DFT results

iridium monoboride in Pnma by OFR2 (remark: doubtful) => E_form -0.23 eV/atom
ordered Au₂C₃Se₁.₅S₁.₅ in P1 by PET-OMAD-S (machine-learned potential) (remark: doubtful: the cell and its end members may not have kept one structure) => energy of mixing ΔE_mix (reference states: Au₂C₃S₃ and Au₂C₃Se₃, both in space group P-1) 2.984 meV atom⁻¹
NaMg₂AlS₄ in I-42m, (100) facet, d_slab = 6.0 Å by HISS => CBM depth below vacuum 3.40 eV
TiAgAl₂ in P4mm, (110) facet, d_slab = 8.4 Å by MS-B86bl => work function φ 3.96 eV
V₆MoFe in P4/mmm, neutral vacancy on the Mo sublattice, 32-atom supercell, elemental reference states by hybrid DFT (HSE06) (remark: doubtful: it includes the strain energy of another functional's geometry) => formation enthalpy 4.19 eV
Sc3InAl4N8 in Cm by HLE17 => theoretical largest spacing between adjacent energy levels near the Fermi level 1.613 eV, theoretical energy separation between the highest filled and lowest empty states 1.613 eV
ordered YSc₁.₅Ga₀.₅N₃ in C2/m, (100) facet, d_slab = 20.6 Å by hybrid DFT (HSE06) => ionisation energy 3.48 eV
Ti2CoAl3 in P63/mmc by DFT (r2SCAN) => DOS within ~0.4 eV of EF 0.614 states/eV per atom, spin polarization P close to the Fermi level 6.35 %, largest local magnetic moment (spin contribution) 0.771 Bohr magnetons
MgV₄AlC₂ in P-6m2, neutral vacancy on the C sublattice, supercell of 32 atoms by DFT (PBEsol) => DOS within ~0.4 eV of EF 0.761 states/eV per atom
Zr₃Se₄Te₂, sheet by TASK => ionisation energy 5.28 eV
Ga7Te10 in R32 by DFT-LDA (remark: doubtful: it includes the strain energy of another functional's geometry) => E_form -0.24 eV/atom [experiment: formation enthalpy = -958 kJ/mol (relying on a tabulated enthalpy of Ga₂Te₃, at 298 K, by the electromotive force method)]
NbSi₂C₃ in Imm2, (100) facet, d_slab = 9.4 Å by vdW-DF-cx => DOS within ~0.2 eV of EF 0.326 states/eV per atom